DFT results

According to HSE06, the SnCu2S3 (100) surface (Cmc21, No. 36) (11.4 Å film) has a theoretical direct band gap of 1.265 eV.
At the HISS level, Ge2HfTiO6 (R3m, No. 160) shows a theoretical VBM–CBM gap of 4.02 eV.
According to PET-MAD-S 1.6 (machine-learned potential), the (001) surface of Mg2LaPd (Cmcm) (12.4 Å film) has an E_surf of 1.04 J/m^2.
At the r2SCAN level, Zr4ZnC2Bi (P-6m2, No. 187) shows an electronic density of states near the Fermi level (within about 0.4 eV) of 0.532 states/eV per atom.
As measured, bulk BiAgOSe (P4/nmm) has a band gap of 0.96 eV (powder, optical characterization). At the HSE06 level, the BiAgOSe (101) surface (P4/nmm, No. 129) (3.7 Å film) shows a theoretical VBM–CBM gap of 1.76 eV.
According to PBEsol, Fe4Ta4Ti7Hf (C2/m, No. 12) (remark: doubtful: it relaxed to a cell whose proportions differ from the given one's by over 8%) has an electronic density of states near the Fermi level (within about 0.4 eV) of 1.067 states/eV per atom, a spin polarization near the Fermi level of 1.43 %, a largest local spin magnetic moment μ_spin of 0.251 μ_B and an energy of mixing ΔE_mix (reference states: Ti2TaFe and Hf2TaFe, both in space group I4/mmm) of 9.727 meV/atom.
According to r2SCAN, InPtCuCe2 (Pmc21, No. 26) has a volume per atom of 22.6 Å³/atom.
At the evGW0@r2SCAN level, a neutral oxygen vacancy (next to 1 Ge and 2 Sn) in Sn2HfGeO8 (P-4m2, No. 115) (24-atom cell) shows a theoretical widest DOS gap near the Fermi level E_F of 2.959 eV and a theoretical HOMO-LUMO energy gap ΔE_HL of 2.959 eV.
At the PBEsol level, a neutral zinc vacancy (site 2 of 2) in Zn3Mg2S5 (Imm2, No. 44) (30-atom cell) (remark: doubtful: the moment doesn't fit the electron count, so bands are partly filled on this k-mesh) shows a net magnetic moment of the simulation cell (spin only) of 1.144 μ_B and a largest local spin magnetic moment μ_spin of 0.215 μ_B.
According to HSE06, Cu substituting for Ge (site 5 of 8) in Ge8S3Se4Te (Cm) (1 in 24) (remark: doubtful: it relaxed to a cell whose proportions differ from the given one's by over 8%) has a theoretical widest DOS gap near the Fermi level E_F of 0.299 eV and a theoretical HOMO-LUMO energy gap ΔE_HL of 0.000 eV.
At the r2SCAN level, ruthenium-site iron in CuRuO4 (Pnc2, No. 30) (1 in 4) (remark: doubtful: the cells may be in different spin or electronic states, so their differences needn't come from the stated change) shows a ΔE_sub of -0.38 eV.
At the MACE-MPA-0 (machine-learned potential) level, InPt8 (I4/mmm, No. 139) (remark: without LO-TO splitting) shows an ω_max(Γ) of 163 1/cm.
At the HSE06 level, aluminum-site rhodium in cubic AlPt3 (1 in 8) shows an electronic density of states near the Fermi level (within about 0.4 eV) of 0.606 states/eV per atom.
At the PBEsol+DMFT level, a 2D sheet of Pd2CrO6 (C2/m, No. 12) (2 layers) shows a largest screened d-shell local moment in the paramagnetic phase of 1.967 μ_B, a largest instantaneous d-shell moment m_inst of 2.350 μ_B and a mass enhancement factor of 3.724.
According to rVV10, Mo4WSe10 (Cm, No. 8) has a hole conductivity effective mass (directional harmonic mean) of 0.938 mₑ.
In the lab, CaCO3 (R-3c) shows a surface energy of 0.23 J/m² (single crystal, solid-vapour). At the LDA level, the CaCO3-IIIb (001) surface (12.4 Å film) (remark: doubtful: it includes the strain energy of another functional's geometry) shows an E_surf of 0.58 J/m^2.